HLE17 predicts that MoCr$_{3}$ in Cmcm, No. 63 has an electronic DOS in a window of about ±0.2 eV centered on the Fermi energy of 0.901 states/eV per atom.
r2SCAN+rVV10 predicts that C$_{10}$H$_{4}$N$_{4}$S$_{4}$ in P2$_{1}$/c, No. 14 (at 4 GPa) has a calculated energy gap of 1.37 eV. Measurements on C10H4N4S4 (P21/c) at ambient pressure find an optical gap of 2.61 eV (powder, diffuse reflectance).
HSE06 hybrid DFT predicts that W$_{2}$IrCo$_{2}$Si$_{4}$ in P3m1, No. 156 has an electronic DOS in a window of about ±0.2 eV centered on the Fermi energy of 0.441 states/eV per atom.
EAM (force field) predicts that Pd2PtNi9 in P4/mmm has a bulk elastic modulus of 179 GPa.
HSEsol gives Pr2O2Se in P-3m1 a net spin moment of 0.80 Bohr magnetons per atom.
rev-vdW-DF2 gives PbSnO2Br2 in P4mm an electronic DOS in a window of about ±0.2 eV centered on the Fermi energy of 0.512 states/eV per atom.
r2SCAN meta-GGA gives HfZr$_{4}$In in Cmmm, No. 65 an E$_{f}$ of -0.15 eV atom⁻¹.
PBEsol+D3 predicts that MgCd2Se3 in P3m1 has a volume per atom of 27.0 A^3/atom.
PET-OMat-S (machine-learned potential) predicts that TiZrBi in P4/nmm, No. 129 (on the lattice of ScZrBi) has a bulk elastic modulus of 48 GPa.
HSE06 hybrid DFT predicts that CsRbMgCrH$_{6}$ in P3m1, No. 156 (spins alternating (0001) planes) has a largest atomic spin magnetic moment of 1.994 μB.
sX-LDA gives CsKLaBiS$_{4}$ in P2/m, No. 10 a calculated energy gap of 2.34 eV.
HSE06+D3 predicts that C$_{8}$H$_{20}$Cu$_{2}$I$_{2}$N$_{4}$S$_{4}$ in P-1, No. 2 (+1.5% biaxial strain in the (010) plane, other dimensions held) has a calculated energy gap of 3.29 eV.
HSE06 hybrid DFT predicts that Ba$_{2}$CuSi$_{2}$O$_{7}$ in P-42$_{1}$m, No. 113 (at 4 GPa) has an a-axis lattice constant of 8.232 Å, a unit-cell parameter c of 5.202 Å, a mass per unit volume of 4.771 g/cm3, an average nearest-neighbour interatomic distance of 1.804 Å, a distance from oxygen to the closest atom in its first coordination shell of 1.594 Å and a longest O bond length in the first coordination shell of 1.663 Å. Experiment gives Ba2CuSi2O7 (P-421m) at ambient pressure a = 8.284, c = 5.313 Å (diffraction).
HSE06+D3 gives In2Ga4Te5Se in Cm (+1.5% biaxial strain in the (010) plane) a longest Se bond length in the first coordination shell of 2.664 Å and an ε$_{zz}$ (z normal to the (010) plane) of -0.502 %.
HSE06 hybrid DFT gives TiS in P-6m2 (+0.8% biaxial strain in the (11-20) plane) a calculated energy gap of 0.00 eV.
r2SCAN+rVV10 predicts that TaPtS2Te2 in P2/m has an electronic DOS in a window of about ±0.2 eV centered on the Fermi energy of 0.610 states/eV per atom.